Computed values

triclinic SiGe₃N₄O₂ (P1, No. 1) by LDA (remark: doubtful) → hole mass (harmonic mean over directions) 2.268 m_e
AlSb (110), slab thickness = 8.7 Å by r²SCAN → electron affinity 4.09 eV [lab value: electron affinity 3.65 eV (single crystal, (110) face, photoelectric threshold minus gap)]
beta-NaS (P6₃/mmc, No. 194) by PBE → formation energy -0.84 eV/atom [lab value: formation enthalpy -1.03 eV/atom (powder, 298.15 K, experimental value quoted from the National Bureau of Standards tables)]
rhombohedral MgZnTe₂ (R3m, No. 160), Ga substituting for Zn (site 1 of 2), substituted fraction x = 1/8 by vdW-DF2 (remark: doubtful: the moment doesn't fit the electron count, so bands are partly filled on this k-mesh) → net spin moment of the cell 0.532 μB, largest spin moment on one atom 0.133 μB
zinc-blende ZnS (F-43m), (110) surface, 5.7 Å film by r²SCAN → electron affinity 3.37 eV [lab value: electron affinity 3.8 eV ((110) face, photoemission ionisation energy minus band gap)]
orthorhombic Ga₃AlSb₂As₂ (Pmm2, No. 25), neutral Ga vacancy (site 2 of 4), 32-atom supercell, elemental reference states by r²SCAN (remark: doubtful) → formation energy 2.24 eV
ZrSSe, neutral S vacancy in a sheet, 36-atom simulation cell by r²SCAN → work function 4.96 eV
epsilon-Mn (0001), slab thickness = 8.0 Å by PBE (remark: doubtful) → work function 5.01 eV [lab value: Mn (I-43m): work function 3.8 eV (photoelectric)]
Mg2Zn2STe3 (Cm), (010) surface, 10.6 Å film by PBEsol → surface energy 0.30 J/m2
rhombohedral GaTe (R3m, No. 160), sheet, 3L by PBE+D3(BJ) → mean distance to the nearest neighbour 2.564 Å, height between the outermost atoms 21.61 Å, mean spacing of the layers 8.300 Å
monoclinic NaV₃O₈ (P2₁/m, No. 11), Hf substituting for vanadium (5-fold site), 16.7% Hf doping by LDA (remark: doubtful: the moment doesn't fit the electron count, so bands are partly filled on this k-mesh) → computed widest gap near the Fermi level 1.283 eV, computed gap between filled and empty levels 0.000 eV
rhombohedral MgSnN₂ (112̄0) (R3m, No. 160), slab thickness = 6.8 Å by PBE+D3(BJ) → electron affinity 4.64 eV
tetragonal CsKHCl (P4mm, No. 99), neutral H vacancy, 32-atom simulation cell by r²SCAN → net spin moment of the cell 0.995 μB, largest spin moment on one atom 0.018 μB
cubic BN (110), slab thickness = 6.4 Å by PBEsol (remark: doubtful: it includes the strain energy of another functional's geometry) → surface energy 3.16 J/m2
Al, (111) film, roughly 12 angstroms thick by LDA → density of states within about 0.2 eV of the Fermi level 0.488 states/eV per atom
TiS2, sheet by HSE06 → electron affinity 5.72 eV